formula & symmetry & system & functional & remark & result & lab value \\
\hline
Pb$_{2}$PH & P3m1 & - & PET-OMat-S (machine-learned potential) & without LO-TO splitting & maximum zone-center phonon frequency (no LO-TO splitting) 494 cm-1 & - \\
ruthenium monoaluminide & P-6m2 & cell parameters taken from RuIr & DFT (PBEsol) & - & density of states N(E) averaged over approximately E$_{F}$ ± 0.2 eV 0.810 states/eV per atom & - \\
hexagonal-diamond Ge & P63/mmc & +2.4% biaxial strain in the (0001) plane & DFT (PBEsol) & without LO-TO splitting & maximum zone-center phonon frequency (no LO-TO splitting) 285 cm-1 & unstrained Ge (4-layer polytype, P63/mmc): highest zone-centre phonon = 299 cm⁻¹ (powder, Raman) \\
TiZrC2 & P4/mmm & - & SevenNet-0 (machine-learned potential) & - & atomic volume 11.8 Å³/atom & - \\
barium monoxide & P4/nmm & - & DFT (PBEsol) & - & calculated band gap E$_{g}$ 3.36 eV & BaO (NaCl structure, Fm-3m): band gap = 3.98 eV (2 K, direct, at X) \\
hexagonal diamond elemental silicon & P6$_{3}$/mmc & [1-100] axis strained by +2.4%, remaining dimensions unchanged & SCC-DFTB (tight binding) & - & strain energy per atom 6.617 meV atom⁻¹; uniaxial normal stress (compression negative) 4.281 GPa & - \\
CdZnSi2O6 & R3 & +1% uniaxial strain along [1-100] & DFT (PBE) & - & m$_{e}$* 0.32 m_0 & - \\
zinc blende gallium(III) antimonide & F-43m & (001) in-plane biaxial strain of +3%, no out-of-plane cell relaxation & SevenNet-0 (machine-learned potential) & - & lowest zone-center optical phonon frequency (negative if imaginary) 164.6 cm-1 & - \\
half-Heusler SnNiTh & - & - & AM05 & without LO-TO splitting & maximum zone-center phonon frequency (no LO-TO splitting) 156 cm-1 & - \\
ZrAl$_{2}$ZnN$_{4}$ & Pm & - & DFT (PBEsol) & - & theoretical density 4.635 g/cm³; ⟨d$_{NN}$⟩ 1.924 Å; a-axis length 5.299 Å; cell parameter along the b axis 3.278 Å; unit-cell parameter c 5.499 Å; interaxial angle β in the conventional cell 90.50 deg & - \\
Ti$_{3}$SrBa$_{2}$O$_{9}$ & Cmmm & -1.6% [100] uniaxial strain & r2SCAN meta-GGA & - & strain energy per atom 3.257 meV atom⁻¹; uniaxial normal stress (compression negative) -4.975 GPa & - \\
SnO & - & sheet, +1.2% uniaxial strain along a shortest lattice vector & DFT (PBE) & doubtful & m$_{e}$* 0.96 m_0 & - \\
stishovite (silicon dioxide) & - & -1.2% [110] uniaxial strain & MACE-MPA-0 (machine-learned potential) & - & atomic volume 8.0 Å³/atom & unstrained SiO2 (P42/mnm): volume = 7.75 Å³/atom (diffraction) \\
niobium monophosphide & P-6m2 & - & DFT (PBE) & - & theoretical density 6.424 g/cm³; ⟨d$_{NN}$⟩ 2.545 Å; a-axis length 3.329 Å; unit-cell parameter c 3.337 Å; ⟨d⟩ from the Nb site to its 6 NNs 2.545 Å & NbP (tetragonal, I41md): density = 6.5 g/cm³ (298 K) \\
KNaGeF$_{6}$ & F-43m & - & DFT (PBE) & - & ΔE$_{f}$ -2.70 eV atom⁻¹ & - \\
SiGe & P63/mmc & +1.2% uniaxial strain along [11-20] & GFN1-xTB (tight binding) & - & strain energy per atom 1.076 meV atom⁻¹; uniaxial normal stress (compression negative) 1.238 GPa & - \\
Zr2SiN4 & I-42d & - & PET-MAD-S 1.6 (machine-learned potential) & - & VRH shear modulus G 84.30 GPa; VRH-averaged elastic modulus E 219.0 GPa; c$_{11}$ 270.4 GPa; c$_{12}$ 155.0 GPa; c$_{13}$ 113.3 GPa; c$_{33}$ 327.8 GPa & - \\
Rh2NiAgAl12 & I4/mmm & at 6 GPa & r2SCAN meta-GGA & - & density of states N(E) averaged over approximately E$_{F}$ ± 0.4 eV 0.310 states/eV per atom & - \\
MgV2O6 & C2/m & -0.8% uniaxial strain along [100] & DFT (PBEsol) & doubtful & m$_{e}$* 2.78 m_0 & - \\
RbKMg2F6 & P4/mmm & - & DFT (PBEsol) & - & a-axis length 4.020 Å; unit-cell parameter c 8.040 Å; theoretical density 3.670 g/cm³; ⟨d$_{NN}$⟩ 2.169 Å; minimum distance from K to its nearest neighbors 2.813 Å; d$_{max}$ from K to its first coordination shell 2.843 Å & - \\
ordered Ga$_{0.75}$Al$_{0.25}$As & Cm & (001) in-plane biaxial strain of +1%, no out-of-plane cell relaxation & MACE-MPA-0 (machine-learned potential) & without LO-TO splitting & maximum zone-center phonon frequency (no LO-TO splitting) 321 cm-1 & - \\
Nd3Ni2Al2Ge & Cmcm & - & DFT (PBE) & - & atomic volume 21.4 Å³/atom & - \\
GaIrLi$_{2}$ & F-43m & - & PET-OMAD-S (machine-learned potential) & - & lowest zone-center optical phonon frequency (negative if imaginary) 172.5 cm-1 & - \\
AgCu$_{2}$F$_{4}$ & Cmmm & - & DFT (PBEsol) & doubtful: it relaxed to a cell whose proportions differ from the given one's by over 8% & atomic volume 12.5 Å³/atom & - \\
LuCdKH$_{6}$ & P3m1 & - & r2SCAN meta-GGA & doubtful & m$_{e}$* 0.42 m_0 & - \\
HfZrGeO6 & P3m1 & - & GW (G₀W₀@PBE) & - & calculated band gap E$_{g}$ 3.13 eV & - \\
PtHfS$_{2}$Se$_{2}$ & Pm & - & PBE+D3(BJ) & - & incompressibility 42 GPa & - \\
Ni$_{5}$Pd$_{4}$Fe$_{2}$Mn & P4mm & -1.2% (110) biaxial strain & DFT (PBEsol) & - & a-axis length 3.708 Å; unit-cell parameter c 10.56 Å; theoretical density 10.13 g/cm³; ⟨d$_{NN}$⟩ 2.515 Å; minimum distance from Fe to its nearest neighbors 2.412 Å; d$_{max}$ from Fe to its first coordination shell 2.651 Å & - \\
ordered In$_{0.5}$Al$_{0.5}$N & P3m1 & +1% [0001] uniaxial strain & DFT (PBEsol) & - & mean lateral strain ε$_{lat}$ -0.248 % & - \\
ordered AlAs$_{0.75}$Sb$_{0.25}$ & Cm & - & SevenNet-l3i5+D3(BJ) (machine-learned potential) & - & ΔE$_{f}$ -0.32 eV atom⁻¹ & - \\
AlIn$_{2}$BN$_{4}$ & Pm & - & DFT-LDA & doubtful & orientationally averaged effective hole mass (harmonic average) 0.952 m_0 & - \\
MgTaNbO6 & P-421m & +3% biaxial strain in the (100) plane, other dimensions held & r2SCAN meta-GGA & doubtful & m$_{e}$* 1.81 m_0 & - \\